Simulation summary

Crystal	Symmetry	Case	Functional	Remark	Result	measured
MnCo4Ni4	I4/mmm	(100) surface, 3.7 Å film	r2SCAN	-	density of states within about 0.2 eV of the Fermi energy 1.011 states/eV per atom; spin polarization near the Fermi level -70.98 %; largest on-site spin moment 3.614 μ_B	-
zinc-blende cadmium telluride	-	point defect Fe_Cd, substituted fraction x = 1/16	EV93	-	cell spin magnetic moment 3.999 μ_B; largest on-site spin moment 3.281 μ_B	-
Ta3O7F	Cmmm	point defect S_O (site 3 of 3), 7.14% S doping	TPSSh	-	theoretical largest energy gap near the Fermi level 2.411 eV; theoretical energy separation between the highest filled and lowest empty states 2.411 eV	-
YSc5InN7	R3m	neutral Sc vacancy (site 4 of 5), 42-atom cell	r2SCAN+rVV10	doubtful: the moment doesn't fit the electron count, so bands are partly filled on this k-mesh	cell spin magnetic moment 2.125 μ_B; largest on-site spin moment 0.290 μ_B	-
lutetium oxychloride	C2/m	-	B3LYP	-	theoretical band gap E_g 6.40 eV	-
Sb2Se2Te	R-3m	Ni substituting for Sb, 1 in 26	r2SCAN	doubtful: the moment doesn't fit the electron count, so bands are partly filled on this k-mesh	cell spin magnetic moment 2.026 μ_B; largest on-site spin moment 1.306 μ_B	-
Te4O9	R-3	point defect Nb_Te (6-fold site), substituted fraction x = 1/8	LDA	doubtful: it includes the strain energy of another functional's geometry	substitution energy E_sub -4.58 eV	-
(010)-oriented SrScCuTe3 surface	P21/m	6.3 Å thin film	LDA	-	ionisation energy 4.58 eV	-
BeAg2SiTe2Se2	C2	-	SevenNet-l3i5 (machine-learned potential)	-	polycrystalline shear wave velocity 1.665 km s⁻¹; θ_D^el 188.1 K	-
Ge2Bi2Te5	R3m	point defect Al_Ge (site 2 of 2), substituted fraction x = 1/8	LDA	doubtful: the moment doesn't fit the electron count, so bands are partly filled on this k-mesh	cell spin magnetic moment 0.578 μ_B; largest on-site spin moment 0.137 μ_B	-
TaW5Mo6	Immm	neutral Mo-on-W antisite (site 2 of 3), 24-atom cell, from the pure elements	PBEsol	-	formation energy E_f 0.02 eV	-
Ga2B2P3Sb	P1	-	r2SCAN	-	length of lattice vector a 3.637 Å; unit-cell edge length b 8.298 Å; lattice constant c 9.600 Å	-
(010)-oriented MgZn2S2Te surface	Imm2	10.2 Å thin film	r2SCAN	-	ionisation energy 5.26 eV	-
Y2Si2O7	P21/m	Ti substituting for Y, 1 in 8	SOGGA11-X	-	theoretical largest energy gap near the Fermi level 6.361 eV; theoretical energy separation between the highest filled and lowest empty states 6.361 eV; cell spin magnetic moment 1 μ_B; largest on-site spin moment 0.905 μ_B	-
Sc2In3GaN6	Pm	point defect V_N (q = 0) (next to 5 In and 1 Sc), 24-atom cell, chemical potentials of the pure elements	r2SCAN+D3(BJ)-ATM	-	formation energy E_f 2.25 eV	-
TiSn4S2Se8	P3m1	-	HSE06+D3(BJ)	-	theoretical largest energy gap near the Fermi level 0.795 eV; theoretical energy separation between the highest filled and lowest empty states 0.795 eV	-
Heusler FeCo2Ge	Fm-3m	point defect Mg_Co, 25% Mg doping	HSE06	-	density of states within about 0.4 eV of the Fermi energy 0.280 states/eV per atom; spin polarization near the Fermi level -25.27 %; cell spin magnetic moment 10.34 μ_B; largest on-site spin moment 3.083 μ_B	-
MgTi2Mo	-	(110) slab, ≈9-Å-thick layer, indices in the ordered crystal's lattice basis	PBEsol	-	length of lattice vector a 4.546 Å; unit-cell edge length b 6.677 Å; ⟨d_NN⟩ 2.649 Å; geometric thickness (center to center of the outermost atoms) 6.995 Å	-
MnPdS2	R-3m	-	PBEsol	doubtful: it relaxed to a cell whose proportions differ from the given one's by over 8%	formation energy per atom -0.50 eV per atom	-
fergusonite LuNbO4	C2/c	-	HSE06	-	length of lattice vector a 6.986 Å; unit-cell edge length b 10.86 Å; lattice constant c 5.039 Å	a = 6.981, b = 10.827, c = 5.041 Å (single crystal, single-crystal X-ray diffraction, on the paper's own axes)
Ba2PdGe	R3m	-	r2SCAN+SOC	-	density of states within about 0.2 eV of the Fermi energy 0.526 states/eV per atom; Fermi-surface average of v_F 3.418 10⁵ m/s	-
Mg9InSn2	P4/mmm	point defect Zn_In, substituted fraction x = 1/4	PET-OMat-S (machine-learned potential)	-	substitution energy E_sub 0.20 eV	-
BaSr2Te2S	C2/c	-	PBEsol	-	average volume per atom 34.8 Å3/atom	-
h-ditungsten trinitride	-	point defect Br_N (3-fold site), substituted fraction x = 1/24	rVV10	-	density of states within about 0.4 eV of the Fermi energy 0.354 states/eV per atom	-
Hf2TiSSe5	Cm	point defect Br_Se (site 5 of 5), substituted fraction x = 1/15	rVV10	-	density of states within about 0.4 eV of the Fermi energy 0.372 states/eV per atom	-
Sc4NiCu3	P4/mmm	-	HISS	-	theoretical band gap E_g 0.00 eV	-
Pd5Sn	R32	-	r2SCAN	-	length of lattice vector a 4.837 Å; lattice constant c 13.89 Å; volumetric mass density 11.53 g/cm3; ⟨d_NN⟩ 2.789 Å; shortest interatomic distance 2.786 Å	-
ScPtNiSn	F-43m	point defect Ni_Sn (q = 0), supercell size: 32 atoms	r2SCAN	-	average outward displacement of the defect's nearest neighbors -0.125 Å; maximum host-atom displacement 0.524 Å	-
SrYPb6	Fm-3m	-	OFR2	-	density of states within about 0.4 eV of the Fermi energy 0.492 states/eV per atom	-
Cs4HClBr2	P2/m	Te substituting for Cl, 1 in 4	PBEsol	-	cell spin magnetic moment 1 μ_B; largest on-site spin moment 0.490 μ_B	-
potassium copper fluoride	Pm-3m	point defect Cl_F, 16.7% Cl doping	HSE06	doubtful: the cells may differ in a second way, such as a distortion that only some of them made, so their differences needn't come from the stated change	density of states within about 0.4 eV of the Fermi energy 0.145 states/eV per atom	-
Hf3C2Sb	P63/mmc	point defect V_Hf (q = 0) (3-fold site), supercell size: 48 atoms	r2SCAN+D3(BJ)+SOC	-	density of states within about 0.4 eV of the Fermi energy 0.321 states/eV per atom	-